Within GGA-PBEsol, GaAl₅N₆ (space group R3, no. 146) is found to have a vt (polycrystal) of 5.584 km/s and a Debye characteristic temperature from elastic data of 840.3 K.
Within SevenNet-l3i5 (machine-learned potential), Li2NbTaO6 (space group R-3) (R-3 order with 100% unlike pairs) is found to have a vt (polycrystal) of 2.428 km/s and a Debye characteristic temperature from elastic data of 357.4 K.
B₆N₅P (space group Cm, no. 8) was studied in GGA-PBEsol, where its vt (polycrystal) equals 9.327 km/s and its Debye characteristic temperature from elastic data equals 1611 K.
BAlAsSb (space group R3m) was studied in PBE+D3, where its vt (polycrystal) equals 3.448 km/s and its Debye characteristic temperature from elastic data equals 411.4 K.
HfTi₂N₃ (space group P2₁/m, no. 11) was studied in SevenNet-l3i5 (machine-learned potential), where its vt (polycrystal) equals 3.935 km/s and its Debye characteristic temperature from elastic data equals 599.6 K.
Within PET-OMat-S (machine-learned potential), W₂MoCrC₄ (space group Cm, no. 8) is found to have a vt (polycrystal) of 4.528 km/s and a Debye characteristic temperature from elastic data of 691.8 K.
ordered AlP₀.₅As₀.₅ (space group Pmn2₁, no. 31) was studied in GGA-PBEsol, where its vt (polycrystal) equals 3.725 km/s and its Debye characteristic temperature from elastic data equals 443.2 K.
Within GFN1-xTB (tight binding), HfSi5N8 (space group Pm) is found to have a vt (polycrystal) of 3.584 km/s and a Debye characteristic temperature from elastic data of 523.5 K.
zinc-blende GaN was studied in GFN1-xTB (tight binding), where its vt (polycrystal) equals 3.179 km/s and its Debye characteristic temperature from elastic data equals 448.7 K. When GaN (P63mc) is measured, the transverse speed of sound is 4.444 km/s (single crystal, average of measured single-crystal elastic constants). When GaN (wurtzite, P63mc) is measured, the Debye temperature is 600 K.
Ag₂ZnSnS₄ (space group Pmn2₁, no. 31) was studied in GGA-PBEsol, where its vt (polycrystal) equals 1.957 km/s and its Debye characteristic temperature from elastic data equals 233.4 K.
Within r2SCAN meta-GGA, ordered AlP₀.₅As₀.₂₅Sb₀.₂₅ (space group Cm, no. 8) is found to have a vt (polycrystal) of 3.658 km/s and a Debye characteristic temperature from elastic data of 424.4 K.
ordered Sn₀.₂₅Ge₀.₅Si₀.₂₅O₂ (space group Cmmm, no. 65) was studied in GGA-PBEsol, where its vt (polycrystal) equals 4.654 km/s and its Debye characteristic temperature from elastic data equals 723.0 K.
Within r2SCAN meta-GGA, TaNb (space group Cmmm) (on the lattice of TaMo) is found to have a vt (polycrystal) of 1.998 km/s and a Debye characteristic temperature from elastic data of 263.4 K. As measured, unstrained Nb0.5Ta0.5 (alloy, Im-3m) has a Debye temperature of 261 K.
Within GGA-PBEsol, TaNbN2 (space group Imm2) is found to have a vt (polycrystal) of 4.700 km/s and a Debye characteristic temperature from elastic data of 702.3 K.
Within DFT-LDA, ordered ScIn₀.₅Ga₀.₅S₃ (space group Cm, no. 8) is found to have a vt (polycrystal) of 2.671 km/s and a Debye characteristic temperature from elastic data of 325.1 K.
Within MACE-MPA-0 (machine-learned potential), YScSi₂O₇ (space group C2/m, no. 12) (C2 configuration, 67% heteroatomic pairs) is found to have a vt (polycrystal) of 4.140 km/s and a Debye characteristic temperature from elastic data of 592.8 K.
Within SevenNet-l3i5 (machine-learned potential), LuScTi₂O₇ (space group C2/m, no. 12) is found to have a vt (polycrystal) of 3.085 km/s and a Debye characteristic temperature from elastic data of 429.4 K.
Sn2GeSb (space group Cm) was studied in PBE+D3, where its vt (polycrystal) equals 1.742 km/s and its Debye characteristic temperature from elastic data equals 195.2 K.
Within r2SCAN meta-GGA, zinc-blende CdTe (space group F-43m) is found to have a vt (polycrystal) of 1.583 km/s and a Debye characteristic temperature from elastic data of 161.4 K. In the lab, it shows a transverse speed of sound of 1.7 km/s (zincblende, 300 K) and a Debye temperature of 160 K (zincblende, calorimetric, low-temperature limit).
Within GGA-PBE, Hg₃SeTe₂ (space group P3m1, no. 156) (in the Cd₃SeTe₂ lattice) (remark: doubtful: the k-mesh, or the interpolation on it, may be too coarse) is found to have a vt (polycrystal) of 1.259 km/s and a Debye characteristic temperature from elastic data of 130.3 K.
Within r2SCAN meta-GGA, Ga₅AlN₆ (space group R3, no. 146) is found to have a vt (polycrystal) of 4.540 km/s and a Debye characteristic temperature from elastic data of 670.8 K.
rutile MnF2 (space group P42/mnm) was studied in r2SCAN meta-GGA, where its vt (polycrystal) equals 2.722 km/s and its Debye characteristic temperature from elastic data equals 388.6 K. In experiments on MnF2 (P42/mnm), the transverse speed of sound is 2.764 km/s (rutile, 293 K, Hill average of single-crystal constants, pulse ultrasonic) and the Debye temperature is 367 K (rutile type, derived from elastic constants).
3C-SiC (space group F-43m) was studied in PET-OMAD-S (machine-learned potential), where its vt (polycrystal) equals 7.343 km/s and its Debye characteristic temperature from elastic data equals 1105 K. Experimentally, SiC (F-43m) has a Debye temperature of 1200 K (3C). Experimentally, SiC (phase not stated) has a transverse speed of sound of 7600 m/s (ceramic, 1.8% porosity).
Ca₃VO₄ (space group Pm3̄m, no. 221) was studied in GGA-PBEsol, where its vt (polycrystal) equals 4.739 km/s and its Debye characteristic temperature from elastic data equals 674.9 K.